Simulation summary

With r2SCAN+U, we obtain for vanadium(II) oxide [#156] an E_form of -2.06 eV per atom. Experimentally, VO (cubic, Fm-3m) has a formation enthalpy of -432 kJ/mol.
With r2SCAN+rVV10, we obtain for CdZnCl4 [Cmcm] an E_form of -1.40 eV per atom.
With r2SCAN+rVV10, we obtain for GaBr [Cmcm] an E_form of -0.52 eV per atom.
Calculations on hydrated lime [#14] with r2SCAN+rVV10 yield an E_form of -2.04 eV per atom. As measured, Ca(OH)2 (P-3m1) has a formation enthalpy of -986.1 kJ/mol (298.15 K, assessed experimental reference value).
With r2SCAN+rVV10, we obtain for B2 C1 Ir6 Nd1 [#139] an E_form of -0.32 eV per atom.
Calculations on Cl6 Cs2 Ti1 V1 [#164] with r2SCAN+rVV10 yield an E_form of -2.12 eV per atom.
Calculations on β-cadmium indium selenide [#82] with r²SCAN yield an E_form of -0.74 eV per atom.
Calculations on As1 F1 Sr2 [#63] with r²SCAN yield an E_form of -2.44 eV per atom.
Calculations on Br6 La1 Na1 Sr1 [#143] with r2SCAN+rVV10 yield an E_form of -2.23 eV per atom.
With r2SCANh, we obtain for K2 O4 Sr1 Ti1 [#82] an E_form of -2.68 eV per atom.
With r2SCAN+rVV10, we obtain for LiIrS2 [P3m1] an E_form of -0.80 eV per atom.
Calculations on cesium hexachlorotantalate(V) [#15] with r²SCAN yield an E_form of -1.86 eV per atom. In experiments on CsTaCl6 (phase not stated), the formation enthalpy is -1410 kJ/mol (single crystal, 298 K).
With r²SCAN, we obtain for Cl2·2H2O [#14] an E_form of -0.78 eV per atom.
With r2SCAN+rVV10, we obtain for Ag2 S3 Te1 [#9] an E_form of -0.09 eV per atom.
Calculations on Fe1 Fr1 Mo2 O8 [#62] with r2SCAN+U yield an E_form of -1.97 eV per atom.
Calculations on C5 Ti2 W3 [#187] (no spin) with r²SCAN yield an E_form of -0.52 eV per atom.
Calculations on O11 P4 Sr1 [#3] with r²SCAN yield an E_form of -2.40 eV per atom.
Calculations on Mn2 Na1 P2 [#139] with r²SCAN yield an E_form of -0.62 eV per atom.
Calculations on Cs2 Si8 Sr3 [#166] with r²SCAN yield an E_form of -0.27 eV per atom.
Calculations on As1 Cu1 Ga1 Ti1 [#129] with r2SCAN+rVV10 yield an E_form of -0.36 eV per atom.
Calculations on Mg1 Nb3 S6 [#148] with r²SCAN yield an E_form of -1.27 eV per atom.
With r2SCAN+U, we obtain for MnHPO3 [R-3] an E_form of -1.93 eV per atom.
Calculations on L21 Cu2ZrIn with r²SCAN yield an E_form of -0.28 eV per atom.
With r2SCAN+rVV10, we obtain for In2TeS [R3m] an E_form of -0.52 eV per atom.
With r2SCAN+rVV10, we obtain for O2 Te1 U2 [#139] an E_form of -2.67 eV per atom.
With HSE, we obtain for O4 Ti1 Tl4 [#82] an E_form of -1.42 eV per atom.
With r2SCAN+U, we obtain for F6 Nb1 Ni1 [#2] an E_form of -2.90 eV per atom.
With GGA-PBE, we obtain for Ac1 Pt1 [#62] an E_form of -1.13 eV per atom.
Calculations on I1 Mn1 O6 Tl1 [#149] with r²SCAN yield an E_form of -0.98 eV per atom.
Calculations on Ca1 Li1 P7 [#198] with HSE yield an E_form of -0.48 eV per atom.
Calculations on Ta3I7 [C2/m] with r2SCAN+rVV10 yield an E_form of -0.52 eV per atom.
With GGA-PBE, we obtain for Bi1 Br6 Rb3 [#167] an E_form of -1.41 eV per atom.